Ag2TiO3 (C2/c, monoclinic) / r2SCAN / distance to the next valence band 0.00 eV
Pt2Al (Pnma, orthorhombic) / r2SCAN (remark: metallic, and in good metals electrons carry most of the heat) / bulk over shear modulus 3.48 / longitudinal sound speed 4.43 km/s / transverse sound speed 2.02 km/s / mean sound speed 2.28 km/s / Debye temperature 277 K / minimum lattice thermal conductivity 0.79 W/(m K)
Ba2In2O5 (P4/mmm, tetragonal) / r2SCAN / volume 16.5 Å³ per atom [lab value: Ba2In2O5 (Ima2): volume 16.97 Å³/atom (diffraction)]
MgTi2Pt2 (P4/mbm, tetragonal) / r2SCAN / permittivity at 633 nm (ε1) -0.74 / permittivity at 633 nm (ε2) 23
ordered Sr0.5Ca0.5O (R-3m, rhombohedral) / r²SCAN + spin-orbit coupling / valence split off energy 0.051 eV / valence spin splitting 0.00 meV / valence spin splitting coefficient α 0.00 eV Å / conduction spin splitting 0.00 meV / conduction spin splitting coefficient α 0.00 eV Å
Mg2Cr2O7 (C2/m) / r²SCAN+U / mean Bader basin volume (Mg) 4.8 Å³ / mean Bader basin volume (Cr) 7.0 Å³ / mean Bader basin volume (O) 15.0 Å³
Ag3(SO4)Cl (P-43m, cubic) / r²SCAN shifted to the HSE06 gap / refractive index at long wavelengths 1.87 / electronic permittivity 3.50 / refractive index at 589 nm 1.90 / Abbe number 37 / onset of direct absorption at 1 per μm 4.54 eV / theoretical onset above band gap 1.70 eV
LiCoPO4 (C2/c, monoclinic) / r²SCAN+U shifted to the HSE06 gap / onset of direct absorption at 1 per μm 4.93 eV / theoretical onset above band gap 0.33 eV / onset of direct absorption at 10 per μm 5.98 eV / direct absorption at 589 nm 0.00 per μm / efficiency of an ideal solar cell 0.5 μm thick by direct absorption 0.0 %
Cu5Sn (C2, monoclinic) / r2SCAN / absorption of a small sphere in water (400 to 700 nm) 23 μm²/μm³ / absorption of a small sphere in water (700 to 1350 nm) 2.2 μm²/μm³
Zr3AgN (Pm-3m, cubic) / r2SCAN / permittivity at 633 nm (ε1) 2.0 / permittivity at 633 nm (ε2) 18
Tl2NiPdCl6 (Fm-3m) / r²SCAN+U / effective density of valence states at 300 K 2.3e+20 per cm³ / distance to the next valence band of its spin 0.00 eV / distance to the valence top of the other spin 0.34 eV
KGe2Cl5 (I4/mcm) / r²SCAN+rVV10 / band centre from the valence band top (filled shells, Cl 3p) -2.16 eV
V5Cr4Fe (P4/mmm, tetragonal) / r2SCAN / nearest neighbours (V–Cr) 2.53 Å / nearest neighbours (V–Fe) 2.54 Å
Sc2HfB6 (P6/mmm, hexagonal) / r2SCAN / field gradient Vzz (Sc) 1.31 ×10²¹ V/m² / field gradient's asymmetry (Sc) 0.00 / quadrupole coupling size (Sc) 6.97 MHz / highest NQR line (Sc) 1.49 MHz / field gradient Vzz (Hf) 8.96 ×10²¹ V/m² / field gradient's asymmetry (Hf) 0.00
VPd5Zn4 (P4/mmm, tetragonal) / r2SCAN / field gradient Vzz (V) 2.85 ×10²¹ V/m² / field gradient's asymmetry (V) 0.09 / quadrupole coupling size (V) 3.58 MHz / highest NQR line (V) 0.767 MHz
KCoC4O4 (C2/c) / r2SCAN / hole mass (along b) 8.9 m_e / hole mass (at 22° from [101]) 40 m_e